First-principles data

At the PET-OMat-S (machine-learned potential) level, Zr8Al4CN3 in P-3m1 shows a lowest zone-center optical phonon frequency (negative if imaginary) of 44.53 cm⁻¹.
At the DFT-PBE level, orthorhombic Zr2PbBaO6 in Amm2, no. 38 shows a hole effective mass (harmonic mean over directions) of 1.642 m_0.
According to DFT-PBEsol, orthorhombic RhNb in Pmma, no. 51 (strained +3% in shear between [010] and [100]) has a DOS within ~0.2 eV of E_F of 1.020 states/eV per atom, a ⟨v_F⟩ of 3.986 10⁵ m/s, a strain energy per atom of 2.779 meV/atom and a shear stress component of 2.016 GPa.
According to DFT (LDA), trigonal CdY2Se4 in P3m1, no. 156 (under 1.5 GPa) has a theoretical VBM–CBM gap of 0.15 eV.
At the PET-OMAD-S+D3(BJ) (machine-learned potential) level, hexagonal AlGa2N3 in P6_3mc, no. 186 shows a formation energy per atom of -0.97 eV atom⁻¹.
According to PET-OMAD-S+D3(BJ) (machine-learned potential), cubic CsCdCl3 in Pm-3m (+3% biaxial strain in the (001) plane, other dimensions held) has a strain energy per atom of 12.88 meV/atom and an average in-plane stress (tensile positive) of 2.288 GPa.
According to HSE06@PBE, InGaN2 in P-4m2 (-2% uniaxial strain along [100]) has a theoretical minimum vertical band gap of 1.100 eV. As measured, In0.5Ga0.5N (alloy, wurtzite, P63mc) has a band gap of 1.75 eV (film, 295 K, optical absorption).
According to DFT-PBE, cubic double perovskite ReCrSr2O6 (remark: doubtful) has a volume of 12.1 Å³ per atom.
According to DFT (LDA), rhombohedral SnCd2GeO6 in R3, no. 146 (under 12 GPa) has a volume of 10.4 Å³ per atom.
At the revPBE level, tetragonal HgMnBa2S4 in P4/mmm, no. 123 (strained +1.5% in shear between [100] and [001]) shows a magnetic moment per atom of 0.53 Bohr magnetons per atom.
According to DFT-r2SCAN, trigonal GaBN2 in P3m1, no. 156 has a calculated density of 5.219 g/cm3, a nearest-neighbor distance averaged over all atoms of 1.653 Å, a lattice parameter a of 2.887 Å, a cell parameter along the c axis of 4.786 Å and an average distance from the B site to its 4 nearest neighbors of 1.688 Å.
At the PBE+U level, orthorhombic Au5EuSi3 in Cmcm, no. 63 shows a highest spin moment of any atom of 6.740 μ_B.
According to DFT-PBEsol, trigonal AlGaAs2 in P3m1, no. 156 (remark: doubtful) has a direction-averaged optical dielectric constant of 11.72 and a static refractive index n(0) averaged over directions of 3.424.
At the DFT-PBEsol level, w-BN in P63mc shows a lattice parameter a of 2.542 Å, a cell parameter along the c axis of 4.204 Å, a calculated density of 3.502 g/cm3 and a nearest-neighbor distance averaged over all atoms of 1.560 Å. Experiment gives it a = 2.55 Å (wurtzite, 300 K) and a density of 3.48 g/cm³ (wurtzite, 300 K).
According to DFT-PBE, rhombohedral ZnMgO2 in R-3m, no. 166 (under biaxial strain of +1.5% in the (0001) plane) has a volume of 10.1 Å³ per atom.
At the WC level, cubic ZrBaO3 (+2.4% equibiaxial strain in (110), other strain components zero) shows a theoretical minimum vertical band gap of 3.121 eV. As measured, unstrained ZrBaO3 (cubic perovskite, Pm-3m) has a smallest direct gap of 4.89 eV (UV-visible transmittance).